- tetragonal potassium barium iron oxide (KBaFeO2) (space group P4/nmm, #129): r²SCAN volume per atom 20 Å^3/atom
- YWN3 (space group Pna21): r²SCAN volume per atom 12 Å^3/atom
- rhombohedral La3Th2Te4I2 (space group R-3m, #166): vdW-DF3-opt2 volume per atom 34 Å^3/atom
- Ba2SrHf2O7 (space group I4/mmm): PBE0 volume per atom 16 Å^3/atom
- cubic K-Pd compound KPd3 (space group Pm-3m, #221): r²SCAN volume per atom 18 Å^3/atom
- tetragonal cesium protactinium telluride (CsPaTe3) (space group I4/mcm, #140): r2SCAN+rVV10 volume per atom 41 Å^3/atom
- orthorhombic molybdenum manganese boride (MoMn3B4) (space group Pmm2, #25): r²SCAN volume per atom 9 Å^3/atom
- CuBS2 (space group P-4m2): PBE volume per atom 14 Å^3/atom
- cubic TlBF4 (space group Fm-3m, #225): r²SCAN volume per atom 19 Å^3/atom [experiment: TlBF4 (Pnma): volume = 16.96 Å³/atom (diffraction)]
- orthorhombic ordered RbIn0.5Ga0.5H2 (space group Pmma, #51): r²SCAN volume per atom 22 Å^3/atom
- BaCdTe2 (space group I4/mcm): r2SCAN+rVV10 volume per atom 33 Å^3/atom
- monoclinic Rb2In3Sb3Te (space group Cm, #8): r2SCAN+rVV10 volume per atom 37 Å^3/atom
- cubic LiZnSb: PBE volume per atom 21 Å^3/atom
- tetragonal Ti-Zn compound TiZn (space group P4/mmm, #123): r2SCAN+rVV10 volume per atom 15 Å^3/atom
- monoclinic calcium aluminum selenide (Ca2Al2Se5) (space group P21, #4): r2SCAN+rVV10 volume per atom 27 Å^3/atom
- Lu2HgF8 (space group Cm): r²SCAN volume per atom 12 Å^3/atom